Computed values

| compound | symmetry | case | experiment | method | remark | result |
|---|---|---|---|---|---|---|
| TiReCo4 | F-43m | - | - | DFT-LDA | - | magnetic moment 0.4 μB per atom |
| TiZrAg2Y2S8 | C2/m, #12 | - | - | SCAN | - | calculated band gap 0.5 eV |
| Al3BNP3 | Cm | +2% biaxial strain in the (010) plane, other dimensions held | - | r2SCAN meta-GGA | - | calculated band gap 0.3 eV |
| TiAlO3 | Pnma | +4.5% biaxial strain in the (001) plane, other dimensions held | - | DFT (PBEsol) | - | spectral reflectance at 589 nm 14.08 %; n(589 nm) 2.080; imaginary part of the refractive index at 589 nm 0.443; n(193 nm) 2.350; imaginary part of the refractive index at 193 nm 1.518 |
| NiPt4Fe5 | P4/mmm, #123 | - | - | EAM (force field) | without LO-TO splitting | top zone-centre optical mode 293 cm⁻¹ |
| CoCa2O3 | C2/m, #12 | - | - | DFT-LDA | not the ground state; doubtful: it includes the strain energy of another functional's geometry | E_form -2.4 eV per atom |
| C18H8N4O2 | C2/m, #12 | pressure: 6 GPa | C18H8N4O2 (C2/m) at ambient pressure: volume 10.04 Å³/atom (296 K, diffraction) | MACE-MPA-0+D3(BJ) (machine-learned potential) | - | atomic volume 8 Å3/atom |
| Nb | - | -0.8% (110) biaxial strain | - | optB88-vdW | - | density of electronic states g(E) within roughly 0.2 eV on either side of the Fermi level 1.611 states/eV per atom; average band velocity magnitude at EF 5.380 10⁵ m/s; strain energy per atom 0.843 meV/atom; average in-plane stress (tensile positive) -1.026 GPa |
| AgNpCsS3 | Cmcm, #63 | +3.6% (001) biaxial strain | - | HSE06 hybrid DFT | doubtful | calculated band gap 1.9 eV |
| C12H20CoN2O12 | C2/m, #12 | - | - | HLE16 | - | magnetic moment 0.1 μB per atom |
| FeRuMg2O6 | R3, #146 | ordered R3 structure with 100% unlike-atom pairs | - | MGGAC | doubtful: the result may owe much to the strain of another method's geometry | highest spin magnetic moment among all atomic sites 4.152 μ_B |
| Al8Ga4AuPtLa2 | I4/mmm, #139 | - | - | r2SCAN meta-GGA | - | crystallographic density Dx 6.316 g cm⁻³; mean nearest-neighbour (NN) spacing 2.615 angstrom; lattice parameter a 6.106 angstrom; unit-cell parameter c 16.42 angstrom; average distance from the Au site to its 8 nearest neighbors 2.613 angstrom |
| WMnC2 | P63/mmc, #194 | - | - | PBEsol+SOC | - | density of electronic states g(E) within roughly 0.2 eV on either side of the Fermi level 0.500 states/eV per atom |
| Zn2SnCaO4 | Pmm2, #25 | - | - | r2SCAN meta-GGA | - | crystallographic density Dx 4.577 g cm⁻³; mean nearest-neighbour (NN) spacing 2.042 angstrom; lattice parameter a 3.586 angstrom; unit-cell edge length b 7.056 angstrom; unit-cell parameter c 5.068 angstrom; average distance from the Ca site to its 4 nearest neighbors 2.233 angstrom |
| VSrF6 | R-3m, #166 | - | - | GAM | - | magnetic moment 0.1 μB per atom |
| AlGa3Pt4Sr2 | P-4m2, #115 | - | - | r2SCAN meta-GGA | - | density of electronic states g(E) within roughly 0.2 eV on either side of the Fermi level 0.487 states/eV per atom |